Simulation summary

La3FeBi in No. 160; AM05; volume per atom: 28 Å³/atom
YTlPbI6 in No. 149; DFT-LDA; volume per atom: 41 Å³/atom
YAgO2 in No. 194, pressurized to 16 GPa; r2SCAN meta-GGA; unit cell dimension a: 3.341 Å; c: 12.19 Å; calculated density: 6.446 g/cc; ⟨dNN⟩: 2.045 Å; shortest center-to-vertex distance in the Y coordination polyhedron: 2.198 Å; longest center-to-vertex distance in the Y coordination polyhedron: 2.198 Å
Cs5HBr3F in Cm; RS-DDH; calculated direct gap Eg,dir: 5.927 eV
ordered Na0.5Li0.5ScTe2 in No. 82; M06-HF; calculated direct gap Eg,dir: 7.885 eV
Ba4Hf3SnO12 in P4/mmm; AK13; mean electronic dielectric constant ε∞: 4.165; long-wavelength refractive index n∞ averaged over polarisation directions: 2.041; birefringence (ne − no): 0.005
cadmium telluride (CdTe), +1% isotropic strain within the (111) plane; HSE06 hybrid DFT; calculated bandgap energy: 1.4 eV [lab value: unstrained CdTe (F-43m): band gap = 1.51 eV (single crystal, 300 K, optical absorption)]
CuNCO in No. 63; evGW0@PBEsol; calculated bandgap energy: 3.5 eV
ZnTiO3 in Cmc21, +3% uniaxial strain along [010]; r2SCAN+D3(BJ); mean electronic dielectric constant ε∞: 5.519; long-wavelength refractive index n∞ averaged over polarisation directions: 2.349
InSbTe4 in No. 12; PET-OMAD-S (machine-learned potential) (remark: without LO-TO splitting); ω_max(Γ): 160 cm-1
K2TaRuO6 in No. 225; DFT (PBEsol) (remark: doubtful); formation enthalpy: -2.0 eV per atom
SrZnO2 in P3121; r2SCAN+D4; formation enthalpy: -2.3 eV per atom
In3BP4 in No. 115; MACE-MPA-0 (machine-learned potential); volume per atom: 22 Å³/atom
K3Tl2InI6 in No. 8; SevenNet-l3i5 (machine-learned potential); formation enthalpy: -1.1 eV per atom
MnPtBr6 in R-3; HSE06 hybrid DFT (remark: not the ground state); net spin moment: 0.6 μ_B/atom
MgTaRh2 in No. 123; DFT (PBEsol); lowest zone-center optical phonon frequency (negative if imaginary): 109.1 cm-1
ordered CaHg0.5Zn0.5Se2 in No. 160, lattice parameters set to Ca2HgZnS4 values; DD-r2SCANH; calculated direct gap Eg,dir: 2.224 eV
ZrV3 in No. 225; DFT (PBEsol); θD^el: 263.3 K
YAlGe in No. 63; PET-OMat-S (machine-learned potential); formation enthalpy: -0.5 eV per atom
ordered SrScIn0.75Ga0.25 in No. 107, under uniaxial strain of +2% in the [110] direction; HISS; volume per atom: 32 Å³/atom
Cu2Al3 in No. 164; PET-OMAD-S (machine-learned potential); volume per atom: 14 Å³/atom
SnZnS2 in No. 5; HSE06 hybrid DFT (remark: doubtful: it includes the strain energy of another functional's geometry); formation enthalpy: -0.6 eV per atom
YZr4O9 in P1; vdW-DF-C09; mean density of states in a window of roughly ±0.4 eV centred on EF: 0.308 states/eV per atom
magnesium tin nitride (MgSnN2) in No. 122; DFT (PBEsol) (remark: doubtful); mean electronic dielectric constant ε∞: 6.386; long-wavelength refractive index n∞ averaged over polarisation directions: 2.527
Mg2HfGeSe6 in No. 146; HSE06 hybrid DFT; formation enthalpy: -1.0 eV per atom
Pb2AlTaO6 in No. 225; MS2 (remark: doubtful: it includes the strain energy of another functional's geometry); formation enthalpy: -2.2 eV per atom
Ba2MgAl2As4 in No. 12; DFT (PBEsol); shear modulus (VRH average): 27.87 GPa; Young's modulus E in the Hill approximation: 70.19 GPa; ν_VRH: 0.259; speed of sound (longitudinal, polycrystalline): 4.213 km s⁻¹; S-wave velocity of the polycrystalline material: 2.402 km s⁻¹
Mg2Ag6B in No. 225, lattice parameters set to Mg2Pt6B values; r2SCAN meta-GGA; room-temperature resistivity: 13 micro-ohm cm
Cu3Sn in No. 194, [1-100], [11-20] shear strain component = +2.25%; r2SCAN+rVV10; calculated bandgap energy: 0.0 eV [lab value: unstrained Cu3Sn (Cmcm): band gap = 0 eV (metallic, no gap)]
ScTiMo4 in F-43m, on the lattice of ScHfMo4; WC; calculated bandgap energy: 0.0 eV
LiTaIrGa in No. 216; DFT (PBEsol); C44: 139.2 GPa; ν_VRH: 0.295; speed of sound (longitudinal, polycrystalline): 4.900 km s⁻¹; S-wave velocity of the polycrystalline material: 2.641 km s⁻¹; θD^el: 363.2 K
TiAgIn in No. 194; r2SCAN meta-GGA (remark: doubtful: a missing or small moment may come from starting with too little spin, or none); room-temperature resistivity: 42 micro-ohm cm